DFT results

(10-10) CrMn3Te4 surface in P-3m1, slab thickness = 10.7 Å by PBE (remark: not the ground state) → magnetic moment per atom 1.91 μB/atom
titanium in Fm-3m, neutral H_i defect, 36 atoms per supercell by rev-vdW-DF2 → N(E) within ~0.4 eV of EF 1.593 states/eV per atom
Si4GeC3 in P-43m, neutral C_Ge defect, 32-atom supercell, referenced to the pure elements by SCAN (remark: doubtful: it includes the strain energy of another functional's geometry) → formation energy E_f -3.10 eV
InGaAlAs3 in Pmm2 by HSEsol → computed widest band gap in the vicinity of the Fermi level 1.300 eV, computed electronic gap between occupied and empty levels 1.300 eV
(010) titanium monosilicide surface in Cmmm, slab thickness = 18.8 Å by WC (remark: doubtful: it includes the strain energy of another functional's geometry) → surface energy 1.39 J/m²
GeSiO4 in C222_1, N_O defect (site 1 of 2), 1/16 substitution by PBEsol → net magnetic moment of the simulation cell (spin only) 1 μB, largest atomic spin magnetic moment 0.532 μB
(11-20) CdZnSe2 surface in R3m, slab thickness = 4.1 Å by PBEsol → E_vac − E_CBM 3.68 eV
(111) L12 AuAg3 surface in Pm-3m, slab thickness = 7.0 Å by LDA (VWN) (remark: doubtful: it includes the strain energy of another functional's geometry) → surface energy 1.24 J/m²
Bi4SeS5 in Pm, sheet, 1 layer by r2SCAN+D4 (remark: doubtful) → E_vac − E_CBM 5.05 eV
beta-lithium aluminide in Fd-3m by LDA → N(E) within ~0.2 eV of EF 0.177 states/eV per atom, avg. Fermi velocity vF 5.485 10⁵ m/s
YPtSn in F-43m by PBEsol → polycrystalline Poisson's ratio ν (Hill average) 0.358, longitudinal acoustic velocity (polycrystalline average) 3.959 km s⁻¹, speed of sound (shear waves, polycrystal) 1.861 km s⁻¹, Debye temperature from elastic constants 217.4 K
SiO2 in C2, Ag substituting for Si (site 2 of 3), 1 in 8 by PBEsol → net magnetic moment of the simulation cell (spin only) 1 μB, largest atomic spin magnetic moment 0.164 μB
(110) magnesium telluride surface in F-43m, slab thickness = 11.5 Å by HSE06 → computed direct gap Eg,dir 3.236 eV; vs experimental value: bulk MgTe (F-43m): band gap 3.6 eV
HfTaSe4 in P-3m1, As_Se defect (next to 3 Hf), 1/16 substitution by optB88-vdW → N(E) within ~0.4 eV of EF 0.380 states/eV per atom
In2Ga2P3As in R3m by HSE06 → computed direct gap Eg,dir 0.718 eV
Sc2AlN3 in I4/mmm by PET-OMat-S+D3(BJ) (machine-learned potential) → bulk modulus B0 216 GPa
(100) In5PAs4 surface in I-4, slab thickness = 19.1 Å by rev-vdW-DF2 → E_vac − E_VBM 4.52 eV
GaSe in P63/mmc, (10-10) surface, 9.9 Å film by MACE-MPA-0 (machine-learned potential) → surface energy 0.23 J/m²
Fe2O3 in R-3c, (0001) surface, 8.8 Å film by PBE → N(E) within ~0.2 eV of EF 0.765 states/eV per atom, spin polarisation near the Fermi level -94.10 %, largest atomic spin magnetic moment 3.448 μB
Pd3PtTe4, (10-10) thin film, around 7 angstroms thick, outermost tellurium swapped out for sulfur by PBEsol → electron work function 5.46 eV
Ga5P4As in Cm by PBE → computed direct gap Eg,dir 1.222 eV; vs experimental value: GaP0.8As0.2 (alloy, F-43m): smallest direct gap 2.44 eV (polycrystal, 1e+17 carriers per cm³, 300 K, electroreflectance)
ZrGe2Si3O12 in P1 by r2SCAN (remark: doubtful) → harmonic average of the effective mass of holes over crystal directions 7.221 m_e
Li3Ag5 in P3m1 by PBEsol → ΔEf -0.07 eV per atom
CdHgSeTe in P3m1, (11-20) surface, 11.4 Å film by HSEsol → E_vac − E_CBM 4.28 eV